Simulation summary

GaBi (P4/nmm), same cell size and shape as InBi
functional: rSCAN
D(E) averaged from about 0.4 eV below to about 0.4 eV above EF: 0.399 states/eV per atom

CrNbCN (R3m)
functional: PBEsol
magnetic moment per atom: 0.45 μB/atom

ilmenite CdTiO3, under biaxial strain of +2% in the (0001) plane, other dimensions fixed
functional: PBEsol
low-frequency dielectric constant: 25.4
observed: unstrained CdTiO3 (R-3): static permittivity 20 (powder, along c, infrared reflectance)

NbZrO4 (P-4m2)
functional: r2SCAN
remark: doubtful: it includes the strain energy of another functional's geometry
formation energy per atom: -3.10 eV/atom